DFT results

Within hybrid DFT (HSE06), WO<sub>2</sub>Cl<sub>2</sub> (space group #26) is found to have a calculated band gap of 3.26 eV. In experiments on WO2Cl2 (Cc), the band gap is 2.8 eV (UV-vis diffuse reflectance). Ba3ThB24 (space group Im-3m) was studied in DFT (r2SCAN), where its width of the clear window above the lowest plasmon equals 0.00 eV, its width of the hyperbolic range of photon energy equals 0.00 eV, its chroma C* equals 3, its lightness L* equals 58, its redness a* equals -3 and its yellowness b* equals -1. Within r2SCAN+rVV10, KTe<sub>3</sub> (space group #38) is found to have a volume of 34.8 Å³/atom. Within r2SCAN+rVV10, K<sub>2</sub>TiNiAs<sub>2</sub> (space group #115) is found to have an energy of formation of -0.67 eV/atom. GaSbO<sub>4</sub> (space group #65) was studied in r2SCAN+rVV10, where its density equals 6.62 g/cm³, its energy above competing phases equals -102 meV/atom and its cohesive energy equals 4.74 eV/atom. Measurements on GaSbO4 (tetragonal, P42/mnm) find a density of 6.57 g/cm³ (powder, from lattice parameters, X-ray density). Within DFT (r2SCAN), NbRuOsGa (space group F-43m) is found to have a volume of 14.8 Å³/atom. Li<sub>2</sub>AlSn (space group #123) was studied in r2SCAN, from the optical spectrum, where its plasma energy of the free electrons equals 7.20 eV. LaNi2Al3 (space group P6/mmm) was studied in DFT (r2SCAN), where its volume equals 16.8 Å³/atom. Experimentally, LaNi2Al3 (Cmcm) has a volume of 17.06 Å³/atom (diffraction).